Computed values

Task: estimate the PET-OMat-S (machine-learned potential) result for GaAlN2 in Pmm2, #25.
Answer: ΔHf -0.98 eV/atom

Task: estimate the DFT-LDA result for SiGe3 in Imm2, #44.
Answer: computed VBM–CBM gap 0.00 eV

Task: estimate the DFT (r2SCAN) result for Pb2HgSnSe4 in P2/m, #10.
Answer: ρ 7.968 g cm⁻³, mean nearest-neighbour distance 2.976 Å, a-axis lattice constant 7.378 Å, lattice parameter b 4.260 Å, c-axis length 7.407 Å and conventional unit cell angle β 110.0 °

Q: What does PET-OMAD-S (machine-learned potential) give for Pb7Ge9 in P3m1, #156 (remark: without LO-TO splitting)?
A: The maximum zone-center phonon frequency (no LO-TO splitting) is 226 cm⁻¹.

Q: What does revTPSS give for CaTiCu2Ge in I-4m2?
A: The mean atomic volume is 17.2 Å³/atom.

Task: estimate the hybrid DFT (HSE06) result for KBaAs in P63/mmc.
Answer: ΔHf -0.90 eV/atom

Q: What does WC give for CsRbHCl in R3m (-0.8% biaxial strain in the (0001) plane)?
A: The E_strained − E_unstrained is 0.411 meV per atom and the average in-plane stress (tensile positive) is -0.155 GPa.

Q: What does vdW-DF3-opt2 give for MgNb2O6 in Amm2, #38 (fixed MgV2O6 cell)?
A: The computed minimum direct band gap is 3.302 eV.
Experimentally, unstrained MgNb2O6 (Pbcn) has an optical gap of 4.2 eV (single crystal, 15 K, optical absorption edge).

Q: What does DFT (PBEsol) give for Zr2WTiSi4 in Pm, #6?
A: The ΔHf is -0.69 eV/atom.

Task: estimate the LAK result for YIr2Al3 in P6/mmm, #191.
Answer: near-Fermi-level density of states (DOS, window half-width ≈ 0.2 eV) 0.527 states/eV per atom

Task: estimate the DFT (r2SCAN) result for KLiO in I4/mmm (remark: without LO-TO splitting).
Answer: maximum zone-center phonon frequency (no LO-TO splitting) 787 cm⁻¹

Task: estimate the HSE06+D3(BJ) result for TiSSe in P3m1.
Answer: mean atomic volume 19.5 Å³/atom

Q: What does DFT (r2SCAN) give for Ga3BNP3 in Amm2, #38?
A: The bulk modulus is 120 GPa.

Task: estimate the DFT (PBEsol) result for BaCaLaNbO6 in Cm.
Answer: computed VBM–CBM gap 3.42 eV

Q: What does rSCAN give for TaAgGa2 in P4/mmm?
A: The near-Fermi-level density of states (DOS, window half-width ≈ 0.2 eV) is 0.253 states/eV per atom.

Q: What does DFT (r2SCAN) give for PbCdSn2Se4 in C2/m?
A: The softest optical mode frequency at q = 0 (negative if unstable) is 26.70 cm⁻¹.

Q: What does DFT (PBEsol) give for Zr2Nb2CN3 in Cmmm?
A: The ΔHf is -1.35 eV/atom.

Task: estimate the DFT (r2SCAN) result for MgCdO2 in I-42d, #122.
Answer: elastic modulus C13 107.8 GPa, elastic modulus C33 126.7 GPa, elastic modulus C44 54.98 GPa, ν (Hill average) 0.375, longitudinal wave speed cL in a polycrystal 5.646 km s⁻¹ and speed of sound (shear waves, polycrystal) 2.524 km s⁻¹

Task: estimate the MACE-MPA-0 (machine-learned potential) result for MgCu4Zn2Ga in P4/mmm, #123 (remark: without LO-TO splitting).
Answer: maximum zone-center phonon frequency (no LO-TO splitting) 274 cm⁻¹

Q: What does r²SCAN+D3(BJ) give for HfSeS in P-3m1 (2 + 2 superlattice)?
A: The average κL at room temperature is 10.35 W/(m·K), the lattice thermal conductivity perpendicular to the c axis at room temperature is 14.56 W/(m·K), the κL,c(300 K) is 1.915 W/(m·K) and the isotropic average of the lattice thermal conductivity tensor at room temperature in the absence of isotopic disorder is 10.46 W/(m·K).

Q: What does DFT-LDA give for MnAlF5 in Immm (+1.6% biaxial strain in the (100) plane)?
A: The maximum spin magnetic moment on a single atom is 4.566 Bohr magnetons.
Experimentally, unstrained MnAlF5 (phase not stated) has an ordered moment of 4.05 μB (for Mn, 1.2 K).

Task: estimate the DFT (r2SCAN) result for Hf2PdAu in Fm-3m, #225.
Answer: near-Fermi-level density of states (DOS, window half-width ≈ 0.2 eV) 0.969 states/eV per atom and ⟨vF⟩ 4.630 10⁵ m/s

Q: What does TPSS give for CuScTe2 in R3m, #160 (remark: doubtful: it includes the strain energy of another functional's geometry)?
A: The ΔHf is -0.54 eV/atom.

Q: What does DFT (r2SCAN) give for Li2BaCaSb2 in P-3m1, #164?
A: The a-axis lattice constant is 4.841 Å, the c-axis length is 8.285 Å, the ρ is 4.294 g cm⁻³ and the mean nearest-neighbour distance is 3.011 Å.